Computed values

BiSb2Se4 (#63) by r2SCAN+rVV10 -> average volume per atom 27 Å^3/atom
TlLa2SbO7 (#74) by r²SCAN -> average volume per atom 15 Å^3/atom
Co4RhPd (#216) by r²SCAN -> average volume per atom 12 Å^3/atom
Pd3PtAg3 (#148) by r²SCAN -> average volume per atom 16 Å^3/atom
K3Er3NpS8 (#166) by r2SCAN+rVV10 -> average volume per atom 27 Å^3/atom
Ba2Pd3PtGa4 (P-4m2) by r²SCAN -> average volume per atom 21 Å^3/atom
CsBS3O11 (#14) by r²SCAN -> average volume per atom 15 Å^3/atom
Zr3ZnAl3 (#12) by r²SCAN -> average volume per atom 19 Å^3/atom
Ti7Br16 (#14) by r2SCAN+U+rVV10 -> average volume per atom 27 Å^3/atom [measured: Ti7Br16 (Pnnm): volume = 25.48 Å³/atom (diffraction)]
C20H18O2 (#14) by r2SCAN+rVV10 -> average volume per atom 9 Å^3/atom
Ba8Au4Zn (#12) by r²SCAN -> average volume per atom 42 Å^3/atom
Sr2(PO4)I (P21/c) by r²SCAN -> average volume per atom 20 Å^3/atom
Sr2CdZrS5 (#36) by r²SCAN -> average volume per atom 24 Å^3/atom
Ta4GeC2S (#187) by r²SCAN -> average volume per atom 14 Å^3/atom
Sc6InAs2Te3 (C2/m) by r²SCAN -> average volume per atom 24 Å^3/atom
Ni2RhPt3 (#123) by r²SCAN -> average volume per atom 14 Å^3/atom
Zr4Ti2In3C3 (C2/c) by r²SCAN -> average volume per atom 17 Å^3/atom
Fr2ZrI6 (#225) by r2SCAN+rVV10 -> average volume per atom 44 Å^3/atom
Rb2Pb2TeO6 (#12) by r²SCAN -> average volume per atom 19 Å^3/atom
AcFeIO6 (#149) by r²SCAN -> average volume per atom 15 Å^3/atom
Ba3InAlSn2 (Imm2) by r²SCAN -> average volume per atom 37 Å^3/atom
Fe2Rh9Ir (#123) by r²SCAN -> average volume per atom 14 Å^3/atom
Ti5RhGa6 (#71) by r²SCAN -> average volume per atom 15 Å^3/atom
Tl2CuCl3F (#65) by r²SCAN -> average volume per atom 23 Å^3/atom
Na3LiZnRuO6 (#5) by r²SCAN -> average volume per atom 11 Å^3/atom
Mn4Co3Ni (P4/mmm) by r²SCAN -> average volume per atom 12 Å^3/atom
ScNbSi2O8 (#119) by r²SCAN -> average volume per atom 10 Å^3/atom
LiTiPdGa (#216) by r²SCAN -> average volume per atom 14 Å^3/atom
CsMgTiF6 (#74) by r2SCAN+U -> average volume per atom 16 Å^3/atom
Na2SbF6 (P42/mnm) by r²SCAN -> average volume per atom 15 Å^3/atom
AgBi2PtO6 (#146) by r²SCAN -> average volume per atom 14 Å^3/atom
Ca2Pt2Ga (#71) by r²SCAN -> average volume per atom 21 Å^3/atom